First-principles data

Within HSE06@PBE, LuNbO4 [Cmmm, no. 65] (at a pressure of 1.5 GPa) is found to have a theoretical minimum direct band gap of 4.436 eV.

Within r2SCAN, MgGeN2 [R3m, no. 160] is found to have a theoretical minimum direct band gap of 0.618 eV. In the lab, MgGeN2 (Pna21) shows a band gap of 4.28 eV (film, optical transmittance).

SrBaHfSnO6 [P4/mmm, no. 123] was studied in HSE03, where its theoretical minimum direct band gap equals 3.519 eV.

Hf4Sn2SiGeO16 [P-4m2, no. 115] (under uniaxial strain of +1.6% in the [110] direction) was studied in HSE06@PBE, where its theoretical minimum direct band gap equals 5.160 eV.

K4P3Br3 [Cm] (at 1.5 GPa) was studied in RPBE, where its theoretical minimum direct band gap equals 1.620 eV.

BaCaHf2O6 [Pm, no. 6] (under uniaxial strain of +2.25% in the [010] direction) was studied in HSE06@PBE, where its theoretical minimum direct band gap equals 5.544 eV.

rock-salt MgO (ε_biax = -1.2% in the (111) plane) was studied in GW (G₀W₀@PBE), where its theoretical minimum direct band gap equals 7.097 eV. In the lab, unstrained MgO (Fm-3m) shows a band gap of 7.8 eV (direct).

SnGeSSe [Pm] was studied in rev-vdW-DF2, where its theoretical minimum direct band gap equals 0.862 eV.

Within LDA, CdHgZn3S5 [R3m, no. 160] is found to have a theoretical minimum direct band gap of 0.613 eV.

Within HSE06, KSrLaTeO6 [F-43m, no. 216] is found to have a theoretical minimum direct band gap of 4.718 eV.

Within GW (G₀W₀@PBE), MgCdHgSe3 [P3m1] is found to have a theoretical minimum direct band gap of 0.764 eV.

Within PBEsol, GeSnO2 [P4mm, no. 99] is found to have a theoretical minimum direct band gap of 1.838 eV.

TaNbO5 [P2/m, no. 10] (ε_biax = +2.4% in the (001) plane) was studied in HSE06@PBE, where its theoretical minimum direct band gap equals 4.500 eV.

Within LDA, Pb3SeO6 [Cmcm, no. 63] is found to have a theoretical minimum direct band gap of 1.698 eV.

full-Heusler TaFe2Al [Fm-3m] was studied in GW (G₀W₀@PBEsol) (remark: doubtful: the step to a band edge, which was taken from another method's bands, may not hold here), where its theoretical minimum direct band gap equals 0.615 eV.

W2Mo2S5Se3 [P3m1] (+1.2% biaxial strain in the (0001) plane) was studied in HSE06, where its theoretical minimum direct band gap equals 1.117 eV.

moschelite (HgI) [I4/mmm] was studied in HSE06, where its theoretical minimum direct band gap equals 2.624 eV.

Y2Ti2O5S2 [I4/mmm] (at 4 GPa) was studied in rSCAN, where its theoretical minimum direct band gap equals 1.120 eV. In the lab, Y2Ti2O5S2 (I4/mmm) at ambient pressure shows a band gap of 1.9 eV.

Within PBE+D3(BJ), In2GaBAs4 [I-4, no. 82] (ε_biax = -1% in the (100) plane) is found to have a theoretical minimum direct band gap of 0.492 eV.

TiSn4S8Se2 [P3m1, no. 156] was studied in HSE06, where its theoretical minimum direct band gap equals 0.799 eV.

Within HSE06@PBE, SnSi3O8 [P3m1, no. 156] is found to have a theoretical minimum direct band gap of 5.158 eV.

YScGaN3 [P3m1, no. 156] (under uniaxial strain of +2% in the [11-20] direction) was studied in PBEsol, where its theoretical minimum direct band gap equals 1.710 eV.

rock-salt NaCl [Fm-3m] was studied in PBE, where its theoretical minimum direct band gap equals 5.205 eV. Measurements on NaCl (Fm-3m) find a band gap of 8.5 eV (NaCl type).

Within PBEsol, CsSr2AsCl2 [P-6m2, no. 187] is found to have a theoretical minimum direct band gap of 0.480 eV.